We ran HSE on benitoite-type BaSnSi₃O₉ and found that its calculated least direct gap is 6.02 eV.
We ran HSE on Mg6GeO8 [Fm-3m] and found that its calculated least direct gap is 6.23 eV, its calculated band gap with spin-orbit coupling is 6.22 eV, its density is 3.91 g/cm³ and its energy above competing phases is 10 meV/atom.
We ran HSE on gadolinium oxycarbonate [Cmcm, orthorhombic] and found that its calculated least direct gap is 5.84 eV.
When ordered PtSe₀.₂₅S₀.₇₅ [P4̄m2, tetragonal] is calculated with HSE, the calculated least direct gap is 1.58 eV.
When Ba₂InAlO₅ [P6₃/mmc, hexagonal] is calculated with r²SCAN, the calculated least direct gap is 2.48 eV.
When Sc₂GeTe₄ [C2/m, monoclinic] is calculated with HSE, the calculated least direct gap is 1.58 eV and the calculated band gap with spin-orbit coupling is 1.23 eV.
We ran HSE06+D3 on strontium hexafluoroarsenate [P4̄m2, tetragonal] and found that its calculated least direct gap is 8.27 eV, its calculated band gap with spin-orbit coupling is 8.25 eV, its density is 3.40 g/cm³ and its energy above competing phases is 21 meV/atom.
We ran HSE on NdGaSi2O7 [P21/c] (remark: 4f levels left out) and found that its calculated least direct gap is 6.40 eV.
When ErBiCl₆ [Amm2, orthorhombic] is calculated with HSE (remark: 4f levels left out), the calculated least direct gap is 4.26 eV.
We ran r²SCAN on skutterudite Co₂Sn₃Se₃ and found that its calculated least direct gap is 0.65 eV and its calculated band gap with spin-orbit coupling is 0.65 eV.
We ran HSE on zinc-blende Ge₀.₅Si₀.₅ and found that its calculated least direct gap is 2.55 eV.
When Pb3Bi2S6 [C2/m] is calculated with HSE, the calculated least direct gap is 1.01 eV.
We ran HSE on Mg2ZnS3 [Cc] and found that its calculated least direct gap is 4.12 eV.
We ran HSE06+D3 on ZrSnTe4 [Cmc21] and found that its calculated least direct gap is 0.46 eV, its calculated band gap with spin-orbit coupling is 0.30 eV, its density is 6.85 g/cm³ and its energy above competing phases is 27 meV/atom.
We ran HSE on RbCdBr3 [Pnma] and found that its calculated least direct gap is 4.15 eV and its calculated band gap with spin-orbit coupling is 3.98 eV.
We ran r²SCANh on LiGeSbTe₃ [P3m1, trigonal] and found that its calculated least direct gap is 1.33 eV, its calculated band gap with spin-orbit coupling is 0.81 eV, its density is 5.75 g/cm³ and its energy above competing phases is 55 meV/atom.
We ran HSE on zirconium dioxide [Pbcn, orthorhombic] and found that its calculated least direct gap is 5.96 eV. In the lab, ZrO2 (monoclinic, P21/c) shows a smallest direct gap of 5.3 eV (electron energy loss spectroscopy).
We ran HSE on barium metaniobate [C222₁, orthorhombic] and found that its calculated least direct gap is 4.64 eV, its density is 5.60 g/cm³ and its energy above competing phases is 9 meV/atom. In the lab, it shows a band gap of 3.77 eV (powder, diffuse reflectance). In the lab, BaNb2O6 (orthorhombic) shows a density of 5.44 g/cm³ (298 K).
When LiCaAs [Pnma] is calculated with HSE, the calculated least direct gap is 1.80 eV and the calculated band gap with spin-orbit coupling is 1.73 eV.
When Li2Ga7 [Cm] is calculated with HSE, the calculated least direct gap is 0.89 eV and the calculated band gap with spin-orbit coupling is 0.31 eV.
We ran HSE on Ba₃HfTa₄O₁₅ [Pc, monoclinic] and found that its calculated least direct gap is 4.21 eV and its calculated band gap with spin-orbit coupling is 3.84 eV.
When chalcopyrite copper gallium selenide [I4̄2d, tetragonal] is calculated with r²SCAN+rVV10, the calculated least direct gap is 0.60 eV. As measured, CuGaSe2 (I-42d) has a band gap of 1.67 eV (chalcopyrite).
When ordered InSb₀.₇₅P₀.₂₅ [Pmm2, orthorhombic] is calculated with HSE06+D3, the calculated least direct gap is 0.46 eV, the calculated band gap with spin-orbit coupling is 0.29 eV, the density is 5.73 g/cm³ and the energy above competing phases is 27 meV/atom.
When double perovskite Ba2YSbO6 [Fm-3m] is calculated with HSE, the calculated least direct gap is 5.69 eV and the calculated band gap with spin-orbit coupling is 5.69 eV.
When defect chalcopyrite mercury gallium telluride is calculated with HSE, the calculated least direct gap is 1.53 eV and the calculated band gap with spin-orbit coupling is 1.22 eV.
We ran HSE on neodymium tungstate [C2/c, monoclinic] (remark: 4f levels left out) and found that its calculated least direct gap is 5.40 eV and its calculated band gap with spin-orbit coupling is 5.27 eV.
We ran HSE on NaSbSe₂ [R3̄m, rhombohedral] and found that its calculated least direct gap is 1.38 eV and its calculated band gap with spin-orbit coupling is 1.07 eV. When NaSbSe2 (Fm-3m) is measured, the band gap is 1.3 eV (298 K, approximate).
When antiperovskite Sr₃GeO [Pnma, orthorhombic] is calculated with HSE, the calculated least direct gap is 0.73 eV and the calculated band gap with spin-orbit coupling is 0.69 eV.
We ran HSE on SrCd₃O₄ [Cmmm, orthorhombic] and found that its calculated least direct gap is 1.43 eV.
When Zn₄ThTi₅O₁₆ [Cm, monoclinic] is calculated with r²SCANh, the calculated least direct gap is 3.43 eV, the calculated band gap with spin-orbit coupling is 3.20 eV, the density is 5.50 g/cm³ and the energy above competing phases is 177 meV/atom.
When ordered CuIn₀.₅Al₀.₅Se₀.₅S₁.₅ [P1, triclinic] is calculated with HSE, the calculated least direct gap is 1.91 eV.
We ran HSE on Mg₄SiS₆ [Cc, monoclinic] and found that its calculated least direct gap is 3.82 eV, its density is 2.22 g/cm³ and its energy above competing phases is 38 meV/atom.